intermetallic AgCuSn in I4mm, #107, pressure: 8 GPa by r2SCAN => lattice constant a 3.450 Å, lattice constant c 8.316 Å, density 9.732 g/cm³, mean distance to the nearest neighbour 2.719 Å, shortest distance from Sn to its first shell of neighbours 2.693 Å, longest distance from Sn to its first shell of neighbours 2.846 Å
Pb2OF2 in C2/m by r²SCAN+rVV10 => formation energy -2.0 eV/atom
intermetallic MoNb in P4/mmm, #123 by PBE => density 9.130 g/cm³, mean distance to the nearest neighbour 2.677 Å, lattice constant a 2.677 Å, lattice constant c 4.793 Å, mean distance from the Nb site to its 12 nearest neighbours 2.928 Å
DyFe12C6 in R-3m by PBE (remark: 4f levels left out) => computed gap between filled and empty bands at the mesh's k-points, which can be wider than the band gap (0 if under 0.1 eV) 0.00 eV
Li₃SbTe₃S in R3m, #160 by PBE => hole mass (harmonic mean over directions) 1.002 m_e, shear modulus (Hill average) 3.62 GPa, Young's modulus (Hill average) 9.01 GPa, elastic constant C11 9.83 GPa, elastic constant C12 2.98 GPa
Cr₃PbO₄F₆ in Fm3̄m, #225 by r2SCAN => largest spin moment on one atom 2.460 μB
orthorhombic GeS in Pnma, -2% uniaxial strain along [001] by rev-vdW-DF2 => energy relative to the unstrained cell 0.822 meV/atom, uniaxial stress, positive in tension -0.560 GPa
indium vanadium nitride In₃V₃N₈ in Pm, #6, (001) biaxial strain, ε∥ = +3.6%, ε⊥ = 0 by PBE => mean distance to the nearest neighbour 1.909 Å, shortest distance from N to its first shell of neighbours 1.728 Å, longest distance from N to its first shell of neighbours 2.377 Å
rubidium yttrium cadmium nitride RbYCdN₂ in P222, #16 by PBEsol => volume 24 Å³/atom
hafnium titanium nitride HfTi₅N₆ in P2/m, #10 by PET-OMat-S (machine-learned potential) => formation energy -1.8 eV/atom
gamma′-Ni3Al in Pm-3m, +0.8% uniaxial strain along [001] by MACE-MPA-0 (machine-learned potential) => volume 11 Å³/atom
Al₂In₂NAs₃ in Pm, #6, -2.4% strain applied along the [100] axis by SevenNet-0 (machine-learned potential) => volume 22 Å³/atom
InAlAsBi in Pmm2 by PET-OMat-S (machine-learned potential) => bulk modulus 43 GPa
zinc telluride ZnTe in F4̄3m, #216, under biaxial strain of +1.2% in the (001) plane by PBEsol+D3 => hole mass (harmonic mean over directions) 0.153 m_e [lab value: unstrained ZnTe (zinc blende, F-43m): hole mass = 0.6 m_e (single value)]
manganese telluride MnTe in I4̄m2, #119, pressure: 1.5 GPa by PBEsol (remark: doubtful) => lattice constant c 5.938 Å
cadmium cobalt telluride CdCoTe₂ in P4̄m2, #115 by PBE (remark: doubtful) => electron effective mass 1.59 m_e
rock-salt GdN, pressure: 12 GPa by PBE => density of states within about 0.2 eV of the Fermi level 0.058 states/eV per atom, spin polarisation near the Fermi level 68.10 %, largest spin moment on one atom 7.122 μB [lab value: GdN (Fm-3m): ordered moment = 7 μB (film, 79.4 nm, for Gd, SQUID saturation magnetisation)]
MnCaSSe in R3m, #160 by PBEsol (remark: not the ground state) => volume 21 Å³/atom
rock-salt LiCl, (001) biaxial strain, ε∥ = +2%, ε⊥ = 0 by r²SCAN+D3(BJ) => energy relative to the unstrained cell 3.091 meV/atom, mean in-plane stress, positive in tension 1.613 GPa
InGa3O6 in R3, +2.4% biaxial strain in the (0001) plane by PBEsol => electron effective mass 0.18 m_e
KLaHfTiO6 in F-43m, at 8 GPa by rSCAN => computed smallest direct gap 2.933 eV
Sn₄Se₅S₃ in Cm, #8, -1% strain applied along the [100] axis by PET-OMat-S+D3(BJ) (machine-learned potential) => energy relative to the unstrained cell 0.485 meV/atom, uniaxial stress, positive in tension -0.638 GPa
lithium copper bromide LiCuBr₂, 2D form, uniaxial ΔL/L0 = +1% along the in-plane direction orthogonal to a shortest lattice vector by HSE06+D3(BJ) => computed band gap 4.0 eV
Zn₃S₂Se in P3m1, #156 by GW (G0W0@PBE) => computed smallest direct gap 2.412 eV
Co₃RuGeSi₃ in R3, #146 by PET-OMat-S (machine-learned potential) => formation energy -0.5 eV/atom
Pb6S5Se in P-3m1 by r2SCAN => shear modulus (Hill average) 31.74 GPa, Young's modulus (Hill average) 80.30 GPa, elastic constant C11 96.93 GPa, elastic constant C12 30.30 GPa, elastic constant C13 43.49 GPa
tantalum niobium tungsten carbide Ta₂Nb₂WC₅ in Imm2, #44 by PET-OMat-S (machine-learned potential) (remark: without LO-TO splitting) => highest zone-center phonon 631 cm-1
Sn2GeSi in R3m by PBE (remark: doubtful: it includes the strain energy of another functional's geometry) => formation energy 0.2 eV/atom
CdZnSSe in Pm, #6, uniaxial [010] strain of +2%, laterally clamped by GLLB-SC => computed band gap 1.9 eV [lab value: Cd0.5Zn0.5S0.5Se0.5 (wurtzite, P63mc): band gap = 2.45 eV (film, 300 K, optical transmission)]
barium yttrium lithium oxide BaYLi₂O₅ in P4/mmm, #123 by MACE-MPA-0 (machine-learned potential) (remark: doubtful: it relaxed to a cell whose proportions differ from the given one's by over 8%) => formation energy -2.1 eV/atom
InGaAlP3 in Cm by GW (G0W0@PBE) => computed band gap 2.2 eV
GeInSbTe4, sheet by HSE06@PBE (remark: doubtful) => electron affinity 4.9 eV